With PBEsol+DMFT, we obtain for hexagonal Sn₂Rh₃Ba (P6/mmm) (-1% biaxial strain in the (11-20) plane) a largest local d moment surviving at long times in the paramagnet of 0.044 μ_B, a maximum instantaneous local moment of a d shell of 1.093 μ_B and a quasiparticle mass enhancement factor m*/mb of 1.093.

Experiment gives unstrained ZnS (phase not stated) an electron mass of 0.28 m_e (at Γ). Calculations on 8H-zinc sulphide (-2.4% biaxial strain in the (11-20) plane) with r²SCAN yield a conduction-band effective mass of 0.20 m_0.

Calculations on ZnY2SnN4 (I-42m) with GGA-PBEsol yield a modulus of rigidity (Hill average) of 31.00 GPa, a polycrystalline Young's modulus (Hill) of 85.76 GPa, an elastic modulus C11 of 149.3 GPa, an elastic modulus C12 of 114.0 GPa and an elastic modulus C13 of 108.4 GPa.

Calculations on trigonal Sn₃VSe₅Te₃ (P3m1) with optB88-vdW yield a net spin moment of 0.11 μB/atom.

Calculations on trigonal PtRh₂In₆ (P-3m1) (on the lattice of Mg6Rh2Pt) with LDA yield a density of states within about 0.2 eV of the Fermi energy of 0.391 states/eV per atom.

Calculations on monoclinic Zn₄CdMgSe₆ (Cm) with GGA-PBEsol yield a conduction-band effective mass of 0.10 m_0.

With GGA-PBEsol, we obtain for cubic LiRu₂Nb (Fm-3m) a density of states within about 0.2 eV of the Fermi energy of 0.844 states/eV per atom, a mean Fermi speed of 3.728 10⁵ m/s, a modulus of rigidity (Hill average) of 67.88 GPa, a polycrystalline Young's modulus (Hill) of 182.9 GPa, an elastic modulus C11 of 291.8 GPa and an elastic modulus C12 of 154.1 GPa.

Calculations on AlGaIn6N6As2 (Cm) with SevenNet-0 (machine-learned potential) yield an atomic volume of 17.4 A^3/atom.

Calculations on LuZn2SbO6 (R3) with HSE yield a theoretical minimum direct band gap of 4.078 eV and a reciprocal of the direction-averaged inverse hole effective mass of 2.809 m_0.

With rev-vdW-DF2, we obtain for hexagonal ordered BBr₁.₅I₁.₅ (P-6) (at 1 GPa) an atomic volume of 32.0 A^3/atom.

Calculations on Mo2Zr2S5Te3 (P3m1) with HISS yield a theoretical band gap of 0.00 eV.

With HSE, we obtain for NbRu2Al3 (P4/mmm) a theoretical band gap of 0.00 eV.

Calculations on tetragonal ZnCu₃Ni₄ (I4/mmm) with LDA (remark: doubtful: it includes the strain energy of another functional's geometry) yield a formation enthalpy of -0.02 eV per atom.

With LDA, we obtain for Rh5PtNi4 (P3m1) a density of states within about 0.2 eV of the Fermi energy of 1.925 states/eV per atom, a spin polarization around the Fermi energy of -16.46 % and a max. atomic spin moment ms of 0.698 μ_B.

Calculations on monoclinic V₂Se₃SH₂ (Pm) with HSE06+D3 yield a theoretical band gap of 1.56 eV.

Calculations on tetragonal ZnPt₄Fe (P4/mmm) (-1.5% biaxial strain in the (001) plane) with LDA (remark: doubtful) yield a MAE (positive for easy axis) of 0.735 meV/atom, a MAE density (easy axis if positive) of 8.652 MJ/m³ and an elastic strain energy of 6.795 meV/atom.

Calculations on AlB5N3As3 (Amm2) with rev-vdW-DF2 yield an atomic volume of 13.3 A^3/atom.

With r²SCAN, we obtain for orthorhombic IrRu₅MoW (Amm2) a density of states within about 0.4 eV of the Fermi energy of 0.817 states/eV per atom.

Calculations on trigonal Fe₂S₃ (ferric sulfide) (P-31c) with HSE yield a density of states within about 0.4 eV of the Fermi energy of 0.042 states/eV per atom, a spin polarization around the Fermi energy of 50.53 %, a max. atomic spin moment ms of 1.204 μ_B and a total energy with respect to the C2/m structure of 82.57 meV/atom.

Calculations on tetragonal NiMnYGe₂ (I-4m2) with PBEsol+SOC yield a net spin moment of 0.61 μB/atom.

When unstrained MgSe (zinc blende, F-43m) is measured, the band gap is 4.05 eV (300 K). Calculations on wurtzite magnesium selenide (P6₃mc) (-1.5% uniaxial strain along [11-20]) with GGA-PBEsol yield a theoretical band gap of 2.57 eV.

With GGA-PBEsol, we obtain for tetragonal Mn₄V₂GeSi (P4/mmm) (P4/mmm order with 33% unlike pairs) a density of states within about 0.4 eV of the Fermi energy of 0.951 states/eV per atom and a total energy with respect to the P4/mmm configuration with 100% unlike-atom pairs of 114.2 meV/atom.

With HSE, we obtain for Cs2Rb2AgAuP2 (C2) (+3.6% shear strain between [010] and [100]) a theoretical minimum direct band gap of 1.621 eV, a reciprocal of the direction-averaged inverse hole effective mass of 1.556 m_0, an elastic strain energy of 0.949 meV/atom and a σ_shear of 0.116 GPa.

Calculations on antiperovskite Sr₃GeO (Pnma) with HSE yield a theoretical minimum direct band gap of 0.858 eV and a median optical excitation energy of 2.853 eV.

With r²SCAN, we obtain for cubic TlBa₂SbO₆ (Fm-3m) (-4.5% biaxial strain in the (001) plane) an atomic volume of 14.2 A^3/atom.

Calculations on monoclinic ordered GeSe₀.₂₅Te₀.₇₅ (Pm) (+0.8% uniaxial strain along [100]) with LDA yield an atomic volume of 24.6 A^3/atom.

Calculations on tetragonal CuHfSiP (P4/nmm) with HSE (remark: doubtful: it includes the strain energy of another functional's geometry) yield a formation enthalpy of -0.74 eV per atom.

With r²SCAN, we obtain for monoclinic In₂BaO₄ (P2₁/m) (+1.6% biaxial strain in the (100) plane, other dimensions held) a conduction-band effective mass of 0.33 m_0.

Calculations on Cu3AgAl3 (R3) with HSE yield a density of states within about 0.4 eV of the Fermi energy of 0.232 states/eV per atom.

Experimentally, In3S4 (Fd-3m) has a volume of 22.02 Å³/atom (diffraction). With r²SCAN, we obtain for cubic In₃S₄ (Fd-3m) an atomic volume of 24.1 A^3/atom.

With SevenNet-0 (machine-learned potential), we obtain for Mg2Hf2SnO8 (C2/m) an atomic volume of 12.9 A^3/atom.

Calculations on NpPd2Si2 (I4/mmm) (+3.6% biaxial strain in the (110) plane) with CHGNet 0.3.0 (machine-learned potential) (remark: not the ground state) yield an atomic volume of 17.6 A^3/atom.